LaFe5P3 (space group Cmcm) was studied in GGA-PBEsol, where its maximum local magnetic moment equals 2.06 Bohr magnetons, its saturation magnetization equals 0.00 T, its magnitude of the spin polarisation of the Fermi-level density of states equals 0.00 % and its E(lowest non-FM order) − E(FM) equals -19 meV per magnetic atom.

barium pernitride (space group P42/mnm) was studied in r²SCAN, where its maximum local magnetic moment equals 0.24 Bohr magnetons, its saturation magnetization equals 0.00 T and its E(lowest non-FM order) − E(FM) equals -35.5 meV per magnetic atom.

YScSi (space group I4/mmm) was studied in revTPSS (remark: the magnetic order is undecided), where its maximum local magnetic moment equals 0.09 Bohr magnetons, its saturation magnetization equals 0.06 T, its magnitude of the spin polarisation of the Fermi-level density of states equals 8 % and its E(lowest non-FM order) − E(FM) equals 1 meV per magnetic atom.

Ti2MoCr (space group P4/nmm) was studied in r²SCAN (remark: the magnetic order is undecided), where its maximum local magnetic moment equals 2.76 Bohr magnetons, its saturation magnetization equals 0.00 T, its magnitude of the spin polarisation of the Fermi-level density of states equals 0.00 % and its E(lowest non-FM order) − E(FM) equals -329 meV per magnetic atom.

Within r2SCAN+U, Mg2Nb2VO8 (space group C2/c) is found to have a maximum local magnetic moment of 2.16 Bohr magnetons, a saturation magnetization of 0.00 T and an E(lowest non-FM order) − E(FM) of -44 meV per magnetic atom.

Within r2SCAN+U, SrFe2SiO5 (space group Cc) (remark: the magnetic order is undecided) is found to have a maximum local magnetic moment of 3.53 Bohr magnetons, a saturation magnetization of 0.00 T and an E(lowest non-FM order) − E(FM) of -34 meV per magnetic atom.

Within r²SCAN, Th2Mn3Co (space group P63/mmc) is found to have a maximum local magnetic moment of 3.54 Bohr magnetons, a saturation magnetization of 0.00 T, a magnitude of the spin polarisation of the Fermi-level density of states of 0.00 % and an E(lowest non-FM order) − E(FM) of -20 meV per magnetic atom.

Within r²SCAN, LiMnPo2 (space group Pnnm) is found to have a maximum local magnetic moment of 4.24 Bohr magnetons, a saturation magnetization of 0.44 T, a magnitude of the spin polarisation of the Fermi-level density of states of 88 % and an E(lowest non-FM order) − E(FM) of 87 meV per magnetic atom.

ErVGe (space group P4/nmm) was studied in r²SCAN (remark: 4f moments left out), where its maximum local magnetic moment equals 0.18 Bohr magnetons, its saturation magnetization equals 0.13 T and its magnitude of the spin polarisation of the Fermi-level density of states equals 38 %.

Within r²SCAN, Fe2WO6 (space group R3m) is found to have a maximum local magnetic moment of 3.69 Bohr magnetons, a saturation magnetization of 0.00 T and an E(lowest non-FM order) − E(FM) of -277 meV per magnetic atom.

Within HSE, Ba2NbMoO6 (space group P63/mmc) is found to have a maximum local magnetic moment of 1.29 Bohr magnetons and a saturation magnetization of 0.00 T.

Within r²SCAN, GdIrO3 (space group Imm2) (remark: the magnetic order is undecided) is found to have a maximum local magnetic moment of 6.81 Bohr magnetons, a saturation magnetization of 0.03 T, a magnitude of the spin polarisation of the Fermi-level density of states of 64 % and an E(lowest non-FM order) − E(FM) of -6 meV per magnetic atom.

Fe2Co4NiBe (space group P4/mmm) was studied in r²SCAN, where its maximum local magnetic moment equals 2.94 Bohr magnetons, its saturation magnetization equals 1.71 T, its magnitude of the spin polarisation of the Fermi-level density of states equals 50 % and its E(lowest non-FM order) − E(FM) equals 61 meV per magnetic atom.

K2CoO3 (space group Cmcm) was studied in r2SCAN+U, where its maximum local magnetic moment equals 2.85 Bohr magnetons, its saturation magnetization equals 0.00 T and its E(lowest non-FM order) − E(FM) equals -327 meV per magnetic atom.

Within r²SCAN, Fe6PdCuAl8 (space group P4/mmm) (remark: the magnetic order is undecided) is found to have a maximum local magnetic moment of 2.52 Bohr magnetons, a saturation magnetization of 0.27 T, a magnitude of the spin polarisation of the Fermi-level density of states of 28 % and an E(lowest non-FM order) − E(FM) of -67 meV per magnetic atom.

MnFeO3 (space group Cc) was studied in r2SCAN+U, where its maximum local magnetic moment equals 3.87 Bohr magnetons, its saturation magnetization equals 0.00 T and its E(lowest non-FM order) − E(FM) equals -133 meV per magnetic atom.

Bi2NiO6 (space group P42/mnm) was studied in HSE, where its maximum local magnetic moment equals 1.72 Bohr magnetons, its saturation magnetization equals 0.00 T and its E(lowest non-FM order) − E(FM) equals -8 meV per magnetic atom.

GeV3OS4 (space group Pm) was studied in r2SCAN+rVV10, where its maximum local magnetic moment equals 1.90 Bohr magnetons, its saturation magnetization equals 0.00 T, its magnitude of the spin polarisation of the Fermi-level density of states equals 4 % and its E(lowest non-FM order) − E(FM) equals -37 meV per magnetic atom.

Measurements on FeF3 (Fd-3m) find an ordered moment of 3.32 μB (for Fe, by neutron scattering). Measurements on FeF3 (R-3c) find a saturation magnetisation of 0.00402 T (300 K, weak ferromagnetic moment). Within r2SCAN+U, iron(III) fluoride (space group Pm-3m) is found to have a maximum local magnetic moment of 4.08 Bohr magnetons, a saturation magnetization of 0.00 T and an E(lowest non-FM order) − E(FM) of -175 meV per magnetic atom.

HoCoFeCl7 (space group P-1) was studied in r2SCAN+U+rVV10 (remark: 4f moments left out; the magnetic order is undecided), where its maximum local magnetic moment equals 3.60 Bohr magnetons, its saturation magnetization equals 0.00 T and its E(lowest non-FM order) − E(FM) equals -1 meV per magnetic atom.

CuNiRu2O6 (space group Pc) was studied in r2SCAN+U, where its maximum local magnetic moment equals 1.66 Bohr magnetons, its saturation magnetization equals 0.00 T, its magnitude of the spin polarisation of the Fermi-level density of states equals 0.00 % and its E(lowest non-FM order) − E(FM) equals -19 meV per magnetic atom.

When NaMnAs (P4/nmm) is measured, the ordered moment is 4.01 μB (powder, for Mn, 14 K, neutron diffraction). Within r2SCAN+rVV10, NaMnAs (space group P4/nmm) is found to have a maximum local magnetic moment of 3.93 Bohr magnetons, a saturation magnetization of 0.00 T and an E(lowest non-FM order) − E(FM) of -474 meV per magnetic atom.

Cr4S5 (space group Cmcm) was studied in r²SCAN, where its maximum local magnetic moment equals 3.40 Bohr magnetons, its saturation magnetization equals 1.08 T, its magnitude of the spin polarisation of the Fermi-level density of states equals 97 % and its E(lowest non-FM order) − E(FM) equals 16 meV per magnetic atom.

Measurements on NaNiO2 (monoclinic Jahn-Teller distorted layered structure, C2/m) find an ordered moment of 1 μB (powder, for Ni, neutron diffraction). sodium nickel oxide (space group C2/c) was studied in r2SCAN+U, where its maximum local magnetic moment equals 1.03 Bohr magnetons, its saturation magnetization equals 0.00 T and its E(lowest non-FM order) − E(FM) equals -3.3 meV per magnetic atom.

Al2Sn3N4 (space group P3m1) was studied in r2SCAN+rVV10, where its maximum local magnetic moment equals 0.17 Bohr magnetons, its saturation magnetization equals 0.00 T, its magnitude of the spin polarisation of the Fermi-level density of states equals 10 % and its E(lowest non-FM order) − E(FM) equals 10 meV per magnetic atom.

Mg3NiO4 (space group Pm-3m) was studied in r2SCAN+U, where its maximum local magnetic moment equals 1.65 Bohr magnetons, its saturation magnetization equals 0.00 T and its E(lowest non-FM order) − E(FM) equals -138 meV per magnetic atom.

Within r2SCAN+rVV10, SbSiTe4 (space group P-3) (remark: the magnetic order is undecided) is found to have a maximum local magnetic moment of 0.35 Bohr magnetons, a saturation magnetization of 0.02 T, a magnitude of the spin polarisation of the Fermi-level density of states of 17 % and an E(lowest non-FM order) − E(FM) of 2 meV per magnetic atom.

Within r2SCAN+U+rVV10, K2NaYAl2V8Si14O46 (space group P1) (remark: the magnetic order is undecided) is found to have a maximum local magnetic moment of 1.54 Bohr magnetons, a saturation magnetization of 0.04 T and an E(lowest non-FM order) − E(FM) of -7 meV per magnetic atom.

Within r2SCAN+U, LiMn2FeO4 (space group Ama2) is found to have a maximum local magnetic moment of 3.92 Bohr magnetons, a saturation magnetization of 0.00 T and an E(lowest non-FM order) − E(FM) of -233.5 meV per magnetic atom.

Within r2SCAN+U, LiZn2CoMn2O8 (space group P43212) (remark: the magnetic order is undecided) is found to have a maximum local magnetic moment of 2.58 Bohr magnetons, a saturation magnetization of 0.00 T and an E(lowest non-FM order) − E(FM) of 0.0 meV per magnetic atom.

Fe2Al5Ge3 (space group P3m1) was studied in r²SCAN (remark: the magnetic order is undecided), where its maximum local magnetic moment equals 2.79 Bohr magnetons, its saturation magnetization equals 0.09 T, its magnitude of the spin polarisation of the Fermi-level density of states equals 0.00 % and its E(lowest non-FM order) − E(FM) equals -1 meV per magnetic atom.

Within r2SCAN+U+rVV10, CoTa2O7 (space group P-1) is found to have a maximum local magnetic moment of 1.03 Bohr magnetons, a saturation magnetization of 0.00 T and an E(lowest non-FM order) − E(FM) of -17 meV per magnetic atom.